Simulation summary

| crystal | symmetry | case | method | result | experimental value |
|---|---|---|---|---|---|
| C22H14N2O2S | C2/c, monoclinic | -0.8% biaxial strain in the (100) plane | r2SCAN+D3(BJ) | a 19.14 Å; b lattice parameter 10.82 Å; unit-cell edge length c 8.346 Å; mass density 1.478 g/cm^3; average distance from each atom to its closest neighbor 1.175 Å; shortest O–neighbor distance in the first coordination shell 1.434 Å | C22H14N2O2S (C2/c): a = 19.249, b = 11.102, c = 8.547 Å (single crystal, 293.1 K, single-crystal X-ray diffraction, on the paper's own axes) |
| Y2FeO4 | I4/mmm, tetragonal | at 4 GPa | r2SCAN | a 3.704 Å; unit-cell edge length c 12.07 Å; mass density 5.972 g/cm^3; average distance from each atom to its closest neighbor 2.016 Å; shortest O–neighbor distance in the first coordination shell 1.852 Å; maximum first-shell O–neighbour separation r_max 2.220 Å | - |
| In3N2Sb | P31m, trigonal | -1% uniaxial strain along [0001] | r2SCAN | a 6.772 Å; unit-cell edge length c 6.313 Å; mass density 6.547 g/cm^3; average distance from each atom to its closest neighbor 2.282 Å; shortest N–neighbor distance in the first coordination shell 2.135 Å; maximum first-shell N–neighbour separation r_max 2.345 Å | - |
| Cu2AuSn4 | R-3m, rhombohedral | at 2.5 GPa | r2SCAN | a 4.330 Å; unit-cell edge length c 26.71 Å; mass density 9.177 g/cm^3; average distance from each atom to its closest neighbor 2.692 Å; average Cu-site bond length (8 nearest neighbors) 2.719 Å | - |
| C24H20O4 | P21/c | at 4 GPa | r2SCAN+D3(BJ) | a 11.19 Å; b lattice parameter 4.546 Å; unit-cell edge length c 17.36 Å; mass density 1.698 g/cm^3; average distance from each atom to its closest neighbor 1.155 Å; shortest O–neighbor distance in the first coordination shell 1.234 Å | C24H20O4 (P21/c): a = 9.172, b = 6.048, c = 9.545 Å (290 K, synchrotron powder XRD, on the paper's own axes) |
| B2 IrAl | Pm-3m, cubic | at 4 GPa | r2SCAN | a 2.979 Å; mass density 13.77 g/cm^3; average distance from each atom to its closest neighbor 2.580 Å; shortest Ir–neighbor distance in the first coordination shell 2.580 Å; maximum first-shell Ir–neighbour separation r_max 2.580 Å; volume change -1.515 % | IrAl (B2, Pm-3m) at ambient pressure: a = 2.985 Å; IrAl (Pm-3m) at ambient pressure: density = 13.709 g/cm³ (X-ray) |
| SrCoNiP2 | F222 | I-4m2 order | r2SCAN | a 5.378 Å; b lattice parameter 5.379 Å; unit-cell edge length c 11.51 Å; mass density 5.328 g/cm^3; average distance from each atom to its closest neighbor 2.420 Å | - |
| D019 MoCo3 | - | +0.5% biaxial strain in the (0001) plane | PBEsol | a 5.065 Å; unit-cell edge length c 4.017 Å; mass density 10.15 g/cm^3; average distance from each atom to its closest neighbor 2.471 Å; shortest Mo–neighbor distance in the first coordination shell 2.510 Å; maximum first-shell Mo–neighbour separation r_max 2.533 Å | unstrained MoCo3 (κ, MgCd3 type, P63/mmc): a = 5.13, c = 4.119 Å |